We ran r2SCAN on the (310) surface plane of SnV3 [Pm-3n, No. 223] and found that its surface energy σ is 2.01 J/m2.

When Co2LaC2 [P4/mbm, No. 127] is calculated with r2SCAN, the enthalpy of formation is -0.05 eV per atom.

We ran r²SCAN+rVV10 on AlSiSe [R-3m, No. 166] and found that its rigidity modulus is 24 GPa and its Young's modulus of elasticity is 60 GPa.

We ran r2SCAN on AlSiP [P3m1, No. 156] and found that its enthalpy of formation is -0.44 eV per atom.

When CuAlSeS [Pna21] is calculated with HSE06, the total magnetic moment per atom is 0.00 μ_B/atom.

When Nb2MnN3 [C2/m, No. 12] is calculated with r2SCAN, the site magnetic moment (max.) is 3.86 μB, the J_s is 0.00 T, the spin polarization ratio at the Fermi energy (absolute value) is 0.00 % and the FM stabilisation energy against the most favourable competing order is -99 meV per magnetic atom.

When SbO5As [C2/c, No. 15] is calculated with r2SCAN, the rigidity modulus is 45 GPa and the Young's modulus of elasticity is 114 GPa.

When Pr2B4O8ICl [P1, No. 1] is calculated with r²SCAN+rVV10 (remark: 4f moments left out), the total magnetic moment per atom is 0.00 μ_B/atom.

When Ti2PN [P63/mmc, No. 194] is calculated with r²SCAN+rVV10, the mean atomic volume is 12.1 Å³ per atom.

We ran r2SCAN on GaTi2Si [P4/mbm, No. 127] (spin-unpolarized) and found that its mean atomic volume is 15.5 Å³ per atom.

We ran r²SCAN+rVV10 on the (101) surface plane of PtSb4Si4Te11 [P1, No. 1] and found that its surface energy σ is 0.26 J/m2.

We ran the RPA on formation and cohesion (on r²SCAN's orbitals) on ZnMgS2 [I-42d, No. 122] and found that its ΔE_f^RPA is -1.36 eV per atom and its cohesive energy in the random-phase approximation is 3.35 eV per atom.

When Co8Cu9Se16 [I-42m, No. 121] is calculated with r2SCAN, the mean atomic volume is 20.2 Å³ per atom.

When GaCuGeP3 [Pmna, No. 53] is calculated with r²SCAN+rVV10, the mass density is 4.33 g/cm^3, the energy relative to competing phases is 60 meV/atom and the atomisation energy per atom is 3.86 eV per atom.

When the (31-2) surface of Ti2V3N5 [C2/m] is calculated with r2SCAN, the vacuum work function is 3.17 eV.

We ran r2SCAN on NbGa2O5 [P21/m, No. 11] (remark: the magnetic order is undecided) and found that its site magnetic moment (max.) is 0.45 μB, its J_s is 0.12 T and its spin polarization ratio at the Fermi energy (absolute value) is 80 %.

We ran G0W0 with the Bethe-Salpeter equation (from r²SCAN) on Na4CaCd3Zr2O10 [P-1] and found that its G0W0-BSE energy of the first direct exciton is 4.36 eV.

We ran r2SCAN on CuSrS2O6 [P-1, No. 2] and found that its enthalpy of formation is -1.76 eV per atom.

We ran r2SCAN on MgYLaO4 [P21/c, No. 14] and found that its calculated electronic band gap is 4.19 eV.

When Mn2SrP2 [I4/mmm, No. 139] is calculated with HSE06, the calculated electronic band gap is 1.04 eV.

When Cu12Si12O37 [P1] is calculated with r²SCAN+U, the site magnetic moment (max.) is 1.08 μB, the J_s is 0.00 T and the FM stabilisation energy against the most favourable competing order is -15 meV per magnetic atom.

When Ti3InN5 [P2/m, No. 10] is calculated with r2SCAN, the enthalpy of formation is -1.27 eV per atom.

When the (201) surface plane of Ru2OBr2Cl4 [C2/m, No. 12] is calculated with r²SCAN+rVV10, the surface energy σ is 0.18 J/m2.

We ran r²SCAN+U on KFeO2 [P212121] and found that its site magnetic moment (max.) is 3.68 μB, its J_s is 0.00 T and its FM stabilisation energy against the most favourable competing order is -307 meV per magnetic atom. When KFeO2 (Pbca) is measured, the ordered moment is 3.91 μB (for Fe, neutron powder diffraction).

When molybdenum(IV) fluoride (MoF4) [I4/mmm, No. 139] is calculated with r²SCAN+U+rVV10, the enthalpy of formation is -2.66 eV per atom.

We ran r²SCAN+DMFT at 600 K with a fixed double counting, paramagnetic on TiMn2 [P63/mmc] (double counting: fixed, bands: r2scan, kelvin: 600) and found that its band gap of the paramagnetic state from DMFT is 0.0 eV, its largest long-lived local moment of the paramagnet along a single axis from dynamical mean-field theory is 0.67 μB and its largest unscreened (instantaneous) local moment along one axis within DMFT is 2.16 μB.

When NiMn5Si6 [P21, No. 4] is calculated with r2SCAN, the mass density is 5.98 g/cm^3, the energy relative to competing phases is 20 meV/atom, the atomisation energy per atom is 4.41 eV per atom and the density of states at the Fermi energy is 0.36 per eV per atom.

We ran r2SCAN on MgCu4O3 [C2/c, No. 15] and found that its calculated min. direct gap is 0.73 eV.

We ran r2SCAN on Sr3O2 [I4/mmm] and found that its total magnetic moment per atom is 0.00 μ_B/atom.

When MgSi3 [R-3m, No. 166] is calculated with r2SCAN, the enthalpy of formation is 0.09 eV per atom.

When Ba2AgTaO5 [R3] is calculated with r2SCAN, the mean atomic volume is 17.4 Å³ per atom.

We ran r2SCAN on HgTeS3 [P21/c, No. 14] and found that its first-step gravimetric O2 capacity is 13.2 %.